| Compound | Symmetry | System | measured | Theory | Remark | Result |
|---|---|---|---|---|---|---|
| VIrSb | Pbca | - | - | PBE | - | atomic volume 18.1 Å^3/atom |
| WRuSi | P-62m | - | - | r²SCAN+rVV10 | doubtful: it includes the strain energy of another functional's geometry | E_form -0.21 eV/atom |
| BiAlSe3 | R3c | - | - | MACE-MPA-0 (machine-learned potential) | without LO-TO splitting | top zone-centre optical mode 239 cm⁻¹ |
| Rb2PtS2 | Immm | biaxially strained by -3% in the (001) plane | - | PBE | - | maximum first-shell bond length around sulfur 2.367 angstrom; out-of-plane strain normal to (001) 1.744 % |
| SnGeTe2 | R-3m | - | - | PET-MAD-S 1.6 (machine-learned potential) | without LO-TO splitting | top zone-centre optical mode 138 cm⁻¹ |
| NbSi4C5 | I-4m2 | ε_[001] = +1%, uniaxial | - | PBE | - | mean transverse strain ε_trans -0.298 % |
| ScH2Cl | P6/mmm | - | - | PET-OMAD-S (machine-learned potential) | - | E_form -1.04 eV/atom |
| WOs2Al | Fm-3m | - | - | PET-OMat-S (machine-learned potential) | without LO-TO splitting | top zone-centre optical mode 291 cm⁻¹ |
| Ru3SiGe4 | P3m1 | - | - | PBE+SOC | - | DOS near EF (about ±0.2 eV) 0.729 states/eV per atom |
| AgInTe2 | P-4m2 | at 1.5 GPa | AgInTe2 (I-42d) at ambient pressure: highest zone-centre phonon = 168 cm⁻¹ (far-infrared reflectivity) | PET-MAD-S 1.6 (machine-learned potential) | without LO-TO splitting | top zone-centre optical mode 179 cm⁻¹ |
| ZrTiCu2 | P4mm | - | - | LDA | - | calculated VBM–CBM gap 0.00 eV |
| In4As3P | P-43m | - | - | MACE-MPA-0 (machine-learned potential) | - | shear modulus (VRH average) 22.52 GPa; modulus of elasticity (Hill average) 59.68 GPa; elastic constant C11 74.26 GPa; elastic constant C12 48.07 GPa; elastic constant C44 32.38 GPa; Poisson's ratio (Voigt–Reuss–Hill average) 0.325 |